With PET-MAD-S 1.6 (machine-learned potential), we obtain for 2H-GaSb a C44 of 26.11 GPa, a VRH Poisson's ratio of 0.237, a Vickers hardness HV from an empirical formula of 4.740 GPa, an isotropic aggregate VP of 4.072 km/s, a S-wave velocity of the polycrystalline material of 2.389 km/s and a θD from the mean sound velocity of 256.9 K. Experiment gives GaSb (F-43m) a Poisson's ratio of 0.248 (isotropic average of measured elastic constants), a Knoop hardness of 448 kgf/mm² (single crystal), a longitudinal speed of sound of 4.26 km/s (298 K), a transverse speed of sound of 2.52 km/s and a Debye temperature of 265 K (bulk value).
Calculations on tetragonal CoCu₃ intermetallic (space group P4/nmm) with SevenNet-0 (machine-learned potential) yield a C44 of 50.39 GPa, a VRH Poisson's ratio of 0.388, an isotropic aggregate VP of 4.758 km/s, a S-wave velocity of the polycrystalline material of 2.039 km/s and a θD from the mean sound velocity of 302.9 K.
Calculations on MgHgZn2Te4 (space group R3m) with MACE-MPA-0+D3(BJ) (machine-learned potential) yield a C44 of 12.42 GPa, a VRH Poisson's ratio of 0.352, an isotropic aggregate VP of 3.392 km/s, a S-wave velocity of the polycrystalline material of 1.621 km/s and a θD from the mean sound velocity of 172.2 K.
With MACE-MPA-0 (machine-learned potential), we obtain for tetragonal Sc₂CoSn intermetallic (space group P4/mmm) a C44 of 34.28 GPa, a VRH Poisson's ratio of 0.306, an isotropic aggregate VP of 4.765 km/s, a S-wave velocity of the polycrystalline material of 2.517 km/s and a θD from the mean sound velocity of 313.7 K.
With MACE-MPA-0 (machine-learned potential), we obtain for tetragonal Co₄RhAl₅ intermetallic (space group P4/mmm) a C44 of 131.1 GPa, a VRH Poisson's ratio of 0.256, an isotropic aggregate VP of 7.209 km/s, a S-wave velocity of the polycrystalline material of 4.129 km/s and a θD from the mean sound velocity of 596.7 K.
Calculations on Cd4Hg3Se3Te4 (space group R3m) with PET-OMAD-S (machine-learned potential) yield a C44 of 10.96 GPa, a VRH Poisson's ratio of 0.368, an isotropic aggregate VP of 3.033 km/s, a S-wave velocity of the polycrystalline material of 1.384 km/s and a θD from the mean sound velocity of 146.7 K.
With MACE-MPA-0 (machine-learned potential), we obtain for tetragonal AuCu₂Al intermetallic (space group P4/mmm) (with the lattice vectors of PdCu₂Al) a C44 of 72.44 GPa and a VRH Poisson's ratio of 0.388.
Calculations on rhombohedral Ga₆AsP₅ (space group R3) with PET-OMAD-S (machine-learned potential) yield a C44 of 35.84 GPa, a VRH Poisson's ratio of 0.262, a Vickers hardness HV from an empirical formula of 6.532 GPa, an isotropic aggregate VP of 5.533 km/s, a S-wave velocity of the polycrystalline material of 3.144 km/s and a θD from the mean sound velocity of 380.2 K.
Calculations on tetragonal Mg₄Ni₃In intermetallic (space group P4/mmm) with PET-OMat-S (machine-learned potential) yield a C44 of 58.13 GPa, a VRH Poisson's ratio of 0.318, an isotropic aggregate VP of 4.757 km/s, a S-wave velocity of the polycrystalline material of 2.458 km/s and a θD from the mean sound velocity of 325.4 K.
Calculations on trigonal ordered HgBe₂Se₁.₅Te₁.₅ (space group P3m1) with SG4 yield a C44 of 22.69 GPa, a VRH Poisson's ratio of 0.307, an isotropic aggregate VP of 3.784 km/s, a S-wave velocity of the polycrystalline material of 1.998 km/s and a θD from the mean sound velocity of 233.8 K.
Calculations on hexagonal BaNbB₄ (barium niobium boride) (space group P6/mmm) with PET-OMat-S (machine-learned potential) yield a C44 of 124.1 GPa, a VRH Poisson's ratio of 0.124, an isotropic aggregate VP of 7.636 km/s, a S-wave velocity of the polycrystalline material of 5.003 km/s and a θD from the mean sound velocity of 710.7 K.
Calculations on La6Cu2ZnAg3 (space group I4mm) with SevenNet-l3i5 (machine-learned potential) yield a C44 of 17.28 GPa, a VRH Poisson's ratio of 0.365, an isotropic aggregate VP of 3.148 km/s, a S-wave velocity of the polycrystalline material of 1.452 km/s and a θD from the mean sound velocity of 163.2 K.
With GGA-PBEsol, we obtain for cubic TaFe₂ intermetallic (space group Fd-3m) a C44 of 129.7 GPa, a maximum spin magnetic moment on a single atom of 1.321 μ_B, a VRH Poisson's ratio of 0.261, an isotropic aggregate VP of 5.211 km/s, a S-wave velocity of the polycrystalline material of 2.962 km/s and a θD from the mean sound velocity of 421.7 K.
With MACE-MPA-0+D3(BJ) (machine-learned potential), we obtain for rhombohedral InZnPTe (space group R3m) (with the lattice vectors of ZnInPSe) a C44 of 10.19 GPa, a VRH Poisson's ratio of 0.418, an isotropic aggregate VP of 4.487 km/s, a S-wave velocity of the polycrystalline material of 1.688 km/s and a θD from the mean sound velocity of 196.8 K.
Calculations on Cd3Zn3SSe5 (space group P3m1) with Stillinger-Weber (force field) yield a C44 of 27.39 GPa, a VRH Poisson's ratio of 0.284, an isotropic aggregate VP of 4.421 km/s, a S-wave velocity of the polycrystalline material of 2.428 km/s and a θD from the mean sound velocity of 277.2 K.
Calculations on cubic RuAl₂ intermetallic (space group Fm-3m) (with the lattice vectors of PtAl₂) with GGA-PBEsol yield a C44 of 41.10 GPa, a VRH Poisson's ratio of 0.339, an isotropic aggregate VP of 5.769 km/s, a S-wave velocity of the polycrystalline material of 2.849 km/s and a θD from the mean sound velocity of 369.9 K. When unstrained RuAl2 (orthorhombic TiSi2 type, Fddd) is measured, the Debye temperature is 520 K (ceramic, from elastic constants, ultrasonic pulse echo).
With MACE-MPA-0 (machine-learned potential), we obtain for tetragonal TiMoCo₄Ag₂ intermetallic (space group P-4m2) a C44 of 74.62 GPa and a VRH Poisson's ratio of 0.345.
With PET-OMat-S (machine-learned potential), we obtain for NiAuIn4 (space group P4/mmm) a C44 of 28.68 GPa, a VRH Poisson's ratio of 0.305, an isotropic aggregate VP of 3.286 km/s, a S-wave velocity of the polycrystalline material of 1.740 km/s and a θD from the mean sound velocity of 205.6 K.
Calculations on rhombohedral SrRhCl₆ (strontium rhodium chloride) (space group R-3m) with GGA-PBEsol yield a C44 of 16.49 GPa and a maximum spin magnetic moment on a single atom of 0.526 μ_B.
Calculations on rhombohedral SnCd₄Se₂Te₃ (space group R3m) with PET-OMAD-S (machine-learned potential) yield a C44 of 28.48 GPa, a VRH Poisson's ratio of 0.319, an isotropic aggregate VP of 3.453 km/s, a S-wave velocity of the polycrystalline material of 1.779 km/s and a θD from the mean sound velocity of 201.0 K.
With PET-OMat-S (machine-learned potential), we obtain for Ga2In2As3Sb (space group P3m1) a C44 of 22.98 GPa, a VRH Poisson's ratio of 0.266, a Vickers hardness HV from an empirical formula of 4.067 GPa, an isotropic aggregate VP of 4.013 km/s, a S-wave velocity of the polycrystalline material of 2.267 km/s and a θD from the mean sound velocity of 246.2 K.
With MACE-MPA-0 (machine-learned potential), we obtain for tetragonal CuIn₂S₄ (copper indium sulfide) (space group I-4) a C44 of 18.45 GPa and a VRH Poisson's ratio of 0.261.
With GGA-PBEsol, we obtain for cubic Y₂PdAg intermetallic (space group Fm-3m) (with the lattice vectors of Sc₂PdAg) a C44 of 60.68 GPa, a VRH Poisson's ratio of 0.395, an isotropic aggregate VP of 4.988 km/s, a S-wave velocity of the polycrystalline material of 2.078 km/s and a θD from the mean sound velocity of 265.4 K.
With MACE-MPA-0 (machine-learned potential), we obtain for rhombohedral Au₂Pb₅ intermetallic (space group R-3m) a C44 of 13.63 GPa, a VRH Poisson's ratio of 0.414, an isotropic aggregate VP of 2.160 km/s, a S-wave velocity of the polycrystalline material of 0.829 km/s and a θD from the mean sound velocity of 89.88 K.
With MACE-MPA-0+D3(BJ) (machine-learned potential), we obtain for trigonal ordered In₀.₆₂₅Ga₀.₃₇₅Se (space group P3m1) a C44 of 9.53 GPa and a VRH Poisson's ratio of 0.277.
With GGA-PBEsol, we obtain for SrZrIrAl (space group F-43m) a C44 of 19.70 GPa, a VRH Poisson's ratio of 0.394, an isotropic aggregate VP of 4.160 km/s, a S-wave velocity of the polycrystalline material of 1.742 km/s and a θD from the mean sound velocity of 220.0 K.
With PET-OMat-S (machine-learned potential), we obtain for Zr4NbC4 (space group I4/m) a C44 of 120.6 GPa, a VRH Poisson's ratio of 0.204, an isotropic aggregate VP of 7.395 km/s, a S-wave velocity of the polycrystalline material of 4.509 km/s and a θD from the mean sound velocity of 614.3 K.
With PET-OMAD-S (machine-learned potential), we obtain for Ca3Cu2Cd2P4 (space group P-3m1) (on the lattice of Ca3Cu2Zn2P4) a C44 of 51.47 GPa, a VRH Poisson's ratio of 0.267, an isotropic aggregate VP of 5.706 km/s, a S-wave velocity of the polycrystalline material of 3.217 km/s and a θD from the mean sound velocity of 405.7 K.
With SevenNet-0 (machine-learned potential), we obtain for rhombohedral HgMn₃S₂Se₂ (space group R3m) a C44 of 10.96 GPa, a VRH Poisson's ratio of 0.389, an isotropic aggregate VP of 3.796 km/s, a S-wave velocity of the polycrystalline material of 1.619 km/s and a θD from the mean sound velocity of 185.1 K.
Calculations on trigonal Ca₂YO₃ (calcium yttrium oxide) (space group P-3m1) with MACE-MPA-0 (machine-learned potential) yield a C44 of 61.42 GPa, a VRH Poisson's ratio of 0.246, an isotropic aggregate VP of 6.867 km/s, a S-wave velocity of the polycrystalline material of 3.985 km/s and a θD from the mean sound velocity of 539.2 K.
With PET-OMat-S (machine-learned potential), we obtain for Co6Ni2SiGe3 (space group P3m1) a C44 of 39.79 GPa, a VRH Poisson's ratio of 0.404, an isotropic aggregate VP of 5.270 km/s, a S-wave velocity of the polycrystalline material of 2.112 km/s and a θD from the mean sound velocity of 316.3 K.
Calculations on KSrAs (space group P4/nmm) with PET-OMAD-S+D3(BJ) (machine-learned potential) yield a C44 of 3.65 GPa and a VRH Poisson's ratio of 0.337.